Crystal & Symmetry & Case & experimental value & Method & Remark & Result \\
\hline
HfFe$_6$Ge$_4$Si$_2$ & P6/mmm & - & - & r²SCAN & - & density 8.23 g/cm³; energy above competing phases -7 meV/atom; cohesive energy 4.81 eV/atom; states at Fermi level 0.30 per eV per atom \\
Ag$_{32}$RhSn$_7$Se$_{32}$ & Cm & - & - & r²SCAN+rVV10 & - & density 6.65 g/cm³; energy above competing phases 53 meV/atom; cohesive energy 3.21 eV/atom; states at Fermi level 0.00 per eV per atom \\
Sc$_3$MgIn(151) slab & Cmcm & - & - & r²SCAN+rVV10 & - & surface energy 1.33 J/m² \\
Co$_2$Al$_5$ & P6$_3$/mmc & - & volume 13.67 Å³/atom (diffraction) & r²SCAN & - & volume 13.4 Å³ per atom \\
Ni$_2$B(101) slab & I4/mcm & without spin polarization & - & r²SCAN & - & work function 4.89 eV \\
U$_5$O$_4$S$_5$ & I4/mmm & - & - & GGA-PBEsol & - & density 9.95 g/cm³; energy above competing phases 40 meV/atom; states at Fermi level 1.91 per eV per atom \\
AgC2N3 & P3121 & (11-22) surface & - & r²SCAN+rVV10 & - & surface energy 0.28 J/m² \\
LuCuO$_3$ & Pnma & - & - & r²SCAN & - & net magnetic moment 0.00 μB per atom \\
Al2GeSe & I-42d & - & - & an optimally tuned hybrid (PBE-based, with a spin-orbit correction) & - & calculated excess of the least direct gap over the band gap, by the optimally tuned hybrid 0.12 eV \\
Ce2InGe2 & P4/mbm & - & - & r²SCAN & the magnetic order is undecided & largest atomic moment 0.93 μB; magnetisation 0.00 T; size of the spin polarisation at Fermi level 0.00 %; lead of parallel spins over the best other order -3 meV per magnetic atom \\
MgIn2N2 & R-3m & - & - & HSE06 with spin-orbit coupling where it matters, at 300 K & - & density-of-states mass of the holes in HSE06 3.82 mₑ \\
BaBiO$_2$Cl & Cmcm & - & - & r²SCAN & - & electronic permittivity by r2SCAN 3.93 \\
Ta$_3$Rh & Pm-3n & - & - & GGA-PBEsol & - & bulk modulus 242 GPa \\
Nb5Cu & Cmmm & - & - & r²SCAN & - & density 8.59 g/cm³; energy above competing phases 32 meV/atom; cohesive energy 5.98 eV/atom; states at Fermi level 0.97 per eV per atom \\
Ac$_3$Pt$_5$(11-21) slab & P-62m & - & - & r²SCAN & - & surface energy 0.96 J/m² \\
SmCu2Sn2 & P4/nmm & - & - & r²SCAN & 4f moments left out & net magnetic moment 0.00 μB per atom \\